First-principles data

gamma′-TaCo3; r²SCAN; a: 3.602 Å; theoretical density: 12.71 g/cm^3; average distance from each atom to its closest neighbor: 2.547 Å; vs measured: a = 3.647 Å (α, Cu3Au type, metastable phase, X-ray diffraction), density 12.25 g/cm³ (α, Cu3Au type, X-ray density, metastable phase, X-ray diffraction)
fluorite-type lutetium dihydride; PBEsol; a: 4.963 Å; theoretical density: 9.617 g/cm^3; average distance from each atom to its closest neighbor: 2.149 Å; vs measured: a = 5.033 Å (fluorite type), density 9.22 g/cm³ (fluorite)
hexagonal chromium disilicide; r²SCAN; a: 4.366 Å; lattice parameter c: 6.317 Å; theoretical density: 5.167 g/cm^3; average distance from each atom to its closest neighbor: 2.453 Å; vs measured: a = 4.428, c = 6.363 Å (hexagonal), density 5 g/cm³ (300 K)
trigonal In3N2As (space group P3m1); PBEsol; a: 3.715 Å; lattice parameter c: 9.570 Å; theoretical density: 6.494 g/cm^3; average distance from each atom to its closest neighbor: 2.234 Å
delafossite cuprous aluminate (space group R-3m), +0.5% biaxial strain in the (0001) plane; PBEsol; a: 2.865 Å; lattice parameter c: 16.90 Å; theoretical density: 5.082 g/cm^3; average distance from each atom to its closest neighbor: 1.869 Å; shortest Cu–X distance (X in the first shell): 1.854 Å; first-shell Cu bond distance (max.): 1.854 Å; vs measured: unstrained CuAlO2 (delafossite, R-3m): a = 2.857, c = 16.939 Å; unstrained CuAlO2 (rhombohedral, R-3m): density 5.104 g/cm³ (X-ray)
rock-salt strontium sulfide, +2.4% uniaxial strain along [111]; PBEsol; a: 5.998 Å; theoretical density: 3.686 g/cm^3; average distance from each atom to its closest neighbor: 2.999 Å; shortest Sr–X distance (X in the first shell): 2.999 Å; first-shell Sr bond distance (max.): 2.999 Å; strain averaged over the two transverse directions: -0.666 %; vs measured: unstrained SrS (Fm-3m): a = 6.02 Å (diffraction), density 3.643 g/cm³
zinc-blende InAs (space group F-43m), at 1.5 GPa; PBEsol; a: 6.037 Å; theoretical density: 5.727 g/cm^3; average distance from each atom to its closest neighbor: 2.614 Å; shortest As–X distance (X in the first shell): 2.614 Å; first-shell As bond distance (max.): 2.614 Å; relative change in volume ΔV/V0: -2.485 %; vs measured: InAs (F-43m) at ambient pressure: a = 6.06 Å (300 K); InAs (zincblende, F-43m) at ambient pressure: density 5.67 g/cm³ (300 K)
tetragonal BaCu2Se2 (space group I4/mmm), -0.5% biaxial strain in the (001) plane; r²SCAN; a: 4.021 Å; lattice parameter c: 13.24 Å; theoretical density: 6.554 g/cm^3; average distance from each atom to its closest neighbor: 2.676 Å; shortest Se–X distance (X in the first shell): 2.501 Å; first-shell Se bond distance (max.): 2.501 Å; vs measured: unstrained BaCu2Se2 (I4/mmm): a = 4.04 Å
LiBO2 (space group I-42d), +0.75% biaxial strain in the (001) plane; PBEsol; a: 4.219 Å; lattice parameter c: 6.482 Å; theoretical density: 2.864 g/cm^3; average distance from each atom to its closest neighbor: 1.606 Å; shortest O–X distance (X in the first shell): 1.487 Å; first-shell O bond distance (max.): 1.487 Å; vs measured: unstrained LiBO2 (I-42d): a = 4.196, c = 6.511 Å (X-ray diffraction); unstrained LiBO2 (phase not stated): density 2.18 g/cm³ (298 K, monoclinic)
hcp La (space group P63/mmc), at 8 GPa; r²SCAN; a: 3.444 Å; lattice parameter c: 5.669 Å; theoretical density: 7.921 g/cm^3; average distance from each atom to its closest neighbor: 3.444 Å; shortest La–X distance (X in the first shell): 3.444 Å; first-shell La bond distance (max.): 3.462 Å; vs measured: La (α-La type, P63/mmc) at ambient pressure: density 6.15 g/cm³ (298 K)
AlB2-type TaB2 (space group P6/mmm), at 6 GPa; PBEsol; a: 3.071 Å; lattice parameter c: 3.265 Å; theoretical density: 12.62 g/cm^3; average distance from each atom to its closest neighbor: 1.985 Å; shortest B–X distance (X in the first shell): 1.773 Å; first-shell B bond distance (max.): 1.773 Å; vs measured: TaB2 (hexagonal, P6/mmm) at ambient pressure: a = 3.085 Å, density 12620 kg/m³
rhombohedral AlBP2 (space group R3m), -2% uniaxial strain along [11-20]; PBEsol; a: 3.501 Å; lattice parameter c: 17.93 Å; theoretical density: 2.644 g/cm^3; average distance from each atom to its closest neighbor: 2.069 Å; shortest B–X distance (X in the first shell): 1.966 Å; first-shell B bond distance (max.): 2.121 Å
ceria (cerium dioxide) (space group Fm-3m), at 5 GPa; PBEsol; a: 5.354 Å; theoretical density: 7.449 g/cm^3; average distance from each atom to its closest neighbor: 2.318 Å; shortest O–X distance (X in the first shell): 2.318 Å; first-shell O bond distance (max.): 2.318 Å; relative change in volume ΔV/V0: -2.417 %; vs measured: CeO2 (fluorite, Fm-3m) at ambient pressure: a = 5.408 Å (powder X-ray diffraction), density 7.216 g/cm³ (299 K, X-ray density)
rutile-type rhodium dioxide, at 1.5 GPa; PBEsol; a: 4.456 Å; lattice parameter c: 3.075 Å; theoretical density: 7.337 g/cm^3; average distance from each atom to its closest neighbor: 1.935 Å; shortest Rh–X distance (X in the first shell): 1.935 Å; first-shell Rh bond distance (max.): 1.960 Å; vs measured: RhO2 (P42/mnm) at ambient pressure: a = 4.486, c = 3.088 Å (powder); RhO2 (tetragonal, P42/mnm) at ambient pressure: density 7.2 g/cm³ (298 K)
rock-salt rubidium chloride; PBEsol; a: 6.540 Å; theoretical density: 2.871 g/cm^3; average distance from each atom to its closest neighbor: 3.270 Å; Cl–neighbour distance averaged over the 6 closest atoms: 3.270 Å; vs measured: a = 6.57 Å (NaCl structure), density 2.76 g/cm³ (NaCl type)
SnSiO4 (space group I-4), -1.2% uniaxial strain along [001]; r²SCAN; a: 5.275 Å; lattice parameter c: 7.686 Å; theoretical density: 3.273 g/cm^3; average distance from each atom to its closest neighbor: 1.677 Å; shortest Si–X distance (X in the first shell): 1.625 Å; first-shell Si bond distance (max.): 1.625 Å
marcasite FeS2 (space group Pnnm); PBEsol; a: 4.370 Å; b-axis lattice constant: 5.338 Å; lattice parameter c: 3.346 Å; theoretical density: 5.103 g/cm^3; average distance from each atom to its closest neighbor: 2.195 Å; shortest Fe–X distance (X in the first shell): 2.195 Å; vs measured: a = 4.445, b = 5.425, c = 3.386 Å (diffraction, on the paper's own axes), density 4.88 g/cm³ (marcasite, given as specific gravity)
antifluorite magnesium germanide; PBEsol; a: 6.362 Å; theoretical density: 3.127 g/cm^3; average distance from each atom to its closest neighbor: 2.755 Å; Ge–neighbour distance averaged over the 8 closest atoms: 2.755 Å; vs measured: a = 6.379 Å (CaF2 type, powder X-ray diffraction), density 3.09 g/cm³ (298 K)
B2 LaCd, at 3 GPa; PBEsol; a: 3.791 Å; theoretical density: 7.658 g/cm^3; average distance from each atom to its closest neighbor: 3.283 Å; shortest La–X distance (X in the first shell): 3.283 Å; first-shell La bond distance (max.): 3.283 Å; relative change in volume ΔV/V0: -5.204 %; vs measured: LaCd (cubic, Pm-3m) at ambient pressure: a = 3.908 Å
L12 LaPd3 (space group Pm-3m); PBEsol; a: 4.151 Å; theoretical density: 10.64 g/cm^3; average distance from each atom to its closest neighbor: 2.935 Å; vs measured: a = 4.233 Å (ordered Cu3Au type)
cooperite (platinum(II) sulfide), at 7.5 GPa; PBEsol; a: 3.383 Å; lattice parameter c: 6.078 Å; theoretical density: 10.84 g/cm^3; average distance from each atom to its closest neighbor: 2.274 Å; shortest S–X distance (X in the first shell): 2.274 Å; first-shell S bond distance (max.): 2.274 Å; vs measured: PtS (P42/mmc) at ambient pressure: density 10.04 g/cm³ (298 K); PtS (tetragonal, P42/mmc) at ambient pressure: a = 3.48, c = 6.11 Å (X-ray diffraction)
face-centered cubic iridium, at 8 GPa; PBEsol; a: 3.809 Å; theoretical density: 23.09 g/cm^3; average distance from each atom to its closest neighbor: 2.694 Å; shortest Ir–X distance (X in the first shell): 2.694 Å; first-shell Ir bond distance (max.): 2.694 Å; relative change in volume ΔV/V0: -1.939 %; vs measured: Ir (Fm-3m) at ambient pressure: a = 3.84 Å; Ir (fcc, Fm-3m) at ambient pressure: density 22.65 g/cm³ (0 K)
tetragonal SrAg2Si2 (space group I4/mmm); PBEsol; a: 4.340 Å; lattice parameter c: 10.38 Å; theoretical density: 6.107 g/cm^3; average distance from each atom to its closest neighbor: 2.630 Å; vs measured: a = 4.38, c = 10.48 Å (diffraction), density 5.94 g/cm³ (ThCr2Si2 type, X-ray density, X-ray diffraction)
trigonal CdHgTe2 (space group P3m1); PBEsol; a: 4.596 Å; lattice parameter c: 7.533 Å; theoretical density: 6.846 g/cm^3; average distance from each atom to its closest neighbor: 2.816 Å
C15 lanthanum dialuminide; PBEsol; a: 8.060 Å; theoretical density: 4.893 g/cm^3; average distance from each atom to its closest neighbor: 3.014 Å; vs measured: a = 8.145 Å (C15 Cu2Mg type), density 4.74 g/cm³ (X-ray density)
AlB2-type MgB2 (space group P6/mmm); PBEsol; a: 3.066 Å; lattice parameter c: 3.491 Å; theoretical density: 2.684 g/cm^3; average distance from each atom to its closest neighbor: 2.009 Å; shortest Mg–X distance (X in the first shell): 2.486 Å; first-shell Mg bond distance (max.): 2.486 Å; vs measured: a = 3.086, c = 3.524 Å (hexagonal AlB2-type, ceramic, X-ray diffraction), density 2.62 g/cm³ (AlB2 type, powder, directly measured)
hexagonal NbCu (space group P63/mmc); r²SCAN; a: 4.009 Å; lattice parameter c: 4.689 Å; theoretical density: 7.960 g/cm^3; average distance from each atom to its closest neighbor: 2.470 Å
hexagonal diamond Si (space group P63/mmc), at 8 GPa; PBEsol; a: 3.732 Å; lattice parameter c: 6.179 Å; theoretical density: 2.502 g/cm^3; average distance from each atom to its closest neighbor: 2.292 Å; shortest Si–X distance (X in the first shell): 2.292 Å; first-shell Si bond distance (max.): 2.308 Å; vs measured: Si (Si(IV), hexagonal hP4, P63/mmc) at ambient pressure: a = 3.8, c = 6.28 Å (293 K, metastable phase); Si (phase not stated) at ambient pressure: density 2.33 g/cm³ (p+ diffused layer)
cubic LiCo2Ge (space group Fm-3m); r²SCAN; a: 5.542 Å; theoretical density: 7.705 g/cm^3; average distance from each atom to its closest neighbor: 2.400 Å; vs measured: a = 5.673 Å (diffraction)
hexagonal close-packed lithium metal, -1.5% uniaxial strain along [0001]; PBEsol (remark: doubtful: the k-mesh, or the interpolation on it, may be too coarse); a: 3.042 Å; lattice parameter c: 5.001 Å; average distance from each atom to its closest neighbor: 3.042 Å; shortest Li–X distance (X in the first shell): 3.042 Å; first-shell Li bond distance (max.): 3.056 Å; strain averaged over the two transverse directions: 0.314 %; vs measured: unstrained Li (β (A3, hcp), P63/mmc): a = 3.111 Å (below 78 K)
orthorhombic Ta2NbCN2 (space group Amm2); PBEsol; a: 2.904 Å; b-axis lattice constant: 9.145 Å; lattice parameter c: 5.173 Å; theoretical density: 11.96 g/cm^3; average distance from each atom to its closest neighbor: 2.090 Å
rhombohedral cadmium cyanamide (space group R-3m), at 20 GPa; PBEsol; a: 3.264 Å; lattice parameter c: 14.56 Å; theoretical density: 5.654 g/cm^3; average distance from each atom to its closest neighbor: 1.474 Å; shortest N–X distance (X in the first shell): 1.220 Å; first-shell N bond distance (max.): 1.220 Å; vs measured: CdCN2 (R-3m) at ambient pressure: a = 3.532, c = 14.555 Å (diffraction)